Task: estimate the r²SCAN result for CeCs₃F₉Rb₂ [P3̄m1, trigonal].
Answer: ΔH_f -3.27 eV per atom

Q: What does r²SCAN give for Ag₄Al₄Mg₃ [Immm, orthorhombic]?
A: The ΔH_f is -0.04 eV per atom.

Task: estimate the r2SCAN+rVV10 result for La₃S₈Tl₃U [R3̄m, rhombohedral].
Answer: ΔH_f -1.72 eV per atom

Q: What does r²SCAN give for Ag₂F₆Pt [P4₂/mnm, tetragonal]?
A: The ΔH_f is -1.45 eV per atom.

Q: What does r²SCAN give for S₃ScY [Pnma, orthorhombic]?
A: The ΔH_f is -2.25 eV per atom.

Task: estimate the r2SCAN+rVV10 result for hexagonal Rb₃Sb [P6₃/mmc, hexagonal].
Answer: ΔH_f -0.51 eV per atom

Q: What does r²SCAN give for KO2 [P21/c]?
A: The ΔH_f is -0.94 eV per atom.
Measurements on KO2 (I4/mmm) find a formation enthalpy of -284.93 kJ/mol (298 K).

Q: What does r²SCAN give for AgB₂O₄ [I4̄2d, tetragonal]?
A: The ΔH_f is -1.90 eV per atom.

Task: estimate the r²SCAN result for Cu2S [Pn-3m].
Answer: ΔH_f -0.12 eV per atom
In experiments on Cu2S (phase not stated), the formation enthalpy is -79.5 kJ/mol, or -0.275 eV/atom.

Task: estimate the r²SCAN result for O₆PbRhTe [P3̄1c, trigonal].
Answer: ΔH_f -1.10 eV per atom

Q: What does r²SCAN give for Cs₂LaO₆Pu [Fm3̄m, cubic]?
A: The ΔH_f is -2.66 eV per atom.

Q: What does r²SCAN give for Au₇Pt₂ [P6̄2m, hexagonal]?
A: The ΔH_f is 0.07 eV per atom.

Task: estimate the r²SCAN result for CrNa₂Se₆Ti₂ [P1̄, triclinic].
Answer: ΔH_f -1.27 eV per atom

Q: What does r²SCAN give for Ir₃LaPd₂ [P6/mmm, hexagonal]?
A: The ΔH_f is -0.44 eV per atom.

Task: estimate the r2SCAN+rVV10 result for AcCeS₃ [Pnma, orthorhombic].
Answer: ΔH_f -2.50 eV per atom

Q: What does r2SCAN+rVV10 give for HfLa₃S₈Tl₃ [R3̄m, rhombohedral]?
A: The ΔH_f is -1.73 eV per atom.

Task: estimate the r2SCAN+U result for FeO₄V [Pnc2, orthorhombic].
Answer: ΔH_f -2.04 eV per atom
Experiment gives FeO4V (P-1) a formation enthalpy of -277.72 kcal/mol, or -2.0072 eV/atom (298 K).

Task: estimate the r2SCAN+rVV10 result for Tl2Te3 [C2/c].
Answer: ΔH_f -0.22 eV per atom
Experimentally, Tl2Te3 (C2/c) has a formation enthalpy of -90.2 kJ/mol (at 298 K, by electromotive force measurements).

Q: What does r2SCAN+rVV10 give for Rb2HgBr3Cl [Immm]?
A: The ΔH_f is -1.45 eV per atom.

Q: What does r²SCAN give for CuFO₃Sb [P1̄, triclinic]?
A: The ΔH_f is -1.36 eV per atom.

Q: What does r2SCAN+rVV10 give for I₆In₂NpTl [R3, rhombohedral]?
A: The ΔH_f is -0.85 eV per atom.

Task: estimate the r2SCAN+rVV10 result for MgSiF₆·6H₂O [P2₁/c, monoclinic].
Answer: ΔH_f -1.87 eV per atom
Measurements on it find a formation enthalpy of -4579 kJ/mol for MgSiF6(H2O)6, or -1.825 eV/atom (monoclinic).

Q: What does r²SCAN give for K₃O₈S₂Tl [P3̄m1, trigonal]?
A: The ΔH_f is -1.83 eV per atom.

Task: estimate the r2SCAN+U result for MgMn₃O₁₂Y₄ [P1̄, triclinic].
Answer: ΔH_f -3.13 eV per atom

Q: What does r²SCAN give for Rb2(H6TeO6)(SO4) [P21/c]?
A: The ΔH_f is -1.40 eV per atom.

Q: What does r²SCAN give for AlNi₃Ti₂ [Cmmm, orthorhombic]?
A: The ΔH_f is -0.46 eV per atom.

Task: estimate the r²SCAN result for HgO₆PuRb₂ [C2/m, monoclinic].
Answer: ΔH_f -1.75 eV per atom

Q: What does r2SCAN+U give for Cs4Ag3NpBr12 [Im-3m]?
A: The ΔH_f is -1.42 eV per atom.

Task: estimate the r2SCAN+rVV10 result for BaLiS₃Sb [Pbam, orthorhombic].
Answer: ΔH_f -1.41 eV per atom

Q: What does r²SCAN give for Co₄Si₇Ta₄ [I4/mmm, tetragonal]?
A: The ΔH_f is -0.58 eV per atom.

Task: estimate the r²SCAN result for Ag₃La₄Sc [Pmmm, orthorhombic].
Answer: ΔH_f -0.15 eV per atom

Task: estimate the r²SCAN result for ordered Ni₃Sn₀.₂₅Ge₀.₇₅ [P4/mmm, tetragonal].
Answer: ΔH_f -0.21 eV per atom